Simulation summary

Q: What does DFT-r2SCAN give for La2YS [I4/mmm]?
A: The theoretical density is 5.27 g/cm3 and the E_coh is 4.77 eV atom⁻¹.

Q: What does DFT-r2SCAN give for tetragonal Li4RuH5 [I4/m]?
A: The heat of formation is -0.4 eV atom⁻¹.

Task: estimate the DFT-r2SCAN result for tetragonal plumbous bromide [I41/amd].
Answer: theoretical density 5.04 g/cm3, energy relative to competing phases 43 meV/atom and E_coh 2.85 eV atom⁻¹
As measured, PbBr2 (Pnma) has a cohesive energy of 2.42 eV per atom (heats of formation). As measured, PbBr2 (lead chloride type, Pnma) has a density of 6.6 g/cm³.

Q: What does DFT-HSE06 give for orthorhombic Rb4ZnSbCl3 [Pmn21]?
A: The computed energy gap is 1.2 eV.

Task: estimate the DFT-r2SCAN result for orthorhombic ScHf2S4 [Amm2].
Answer: average volume per atom 19 A^3/atom

Task: estimate the DFT-r2SCAN result for La3Pb [Pm-3m].
Answer: heat of formation -0.5 eV atom⁻¹

Task: estimate the DFT-r2SCAN result for cubic PtZnGa [F-43m].
Answer: solar absorption efficiency of a flat surface 21 %, plasmonic figure of merit −ε′/ε″ at 633 nm 2.41, reflectance R at λ = 633 nm 86 %, light transmittance τv of a layer of thickness 10 nm under daylight illumination 39 %, absolute reflectance anisotropy between polarizations at 633 nm 0 points and average interband ε2 from 800 to 2500 nm 25.6

Q: What does DFT-r2SCAN give for cubic VMnGe [F-43m]?
A: The heat of formation is -0.1 eV atom⁻¹.

Task: estimate the DFT-r2SCAN result for tetragonal LaMgSiB3 [P4/mmm].
Answer: room-temperature resistivity 14 uOhm cm

Task: estimate the r2SCAN+rVV10 result for hexagonal LiSrAs [P63/mmc].
Answer: average volume per atom 23 A^3/atom
In experiments on LiSrAs (Pnma), the volume is 23.13 Å³/atom (295 K, diffraction).

Task: estimate the DFT-r2SCAN result for Nb3Ir3As4 [R3m].
Answer: heat of formation -0.4 eV atom⁻¹

Q: What does DD-r2SCANH with spin-orbit coupling give for orthorhombic KCuS [Pnma]?
A: The difference between the lowest direct and fundamental band gaps (E_dir − Eg) in DD-r2SCANH is 0.00 eV.

Task: estimate the DFT-r2SCAN result for tetragonal BaNb2O5 [I-4m2].
Answer: lowest principal plasma energy 1.11 eV, solar absorption efficiency of a flat surface 50 %, plasmonic figure of merit −ε′/ε″ at 633 nm 0.04, reflectance R at λ = 633 nm 55 %, light transmittance τv of a layer of thickness 10 nm under daylight illumination 83 % and absolute reflectance anisotropy between polarizations at 633 nm 24 points

Q: What does r2SCAN+rVV10 give for CuHfTaS5 [P21/m]?
A: The average volume per atom is 21 A^3/atom.

Task: estimate the DFT-HSE06 result for ZnGeAsP [I212121].
Answer: average volume per atom 21 A^3/atom

Q: What does DFT-r2SCAN give for WGaGe2 [P42/mnm]?
A: The net magnetization is 0.0 μB per atom.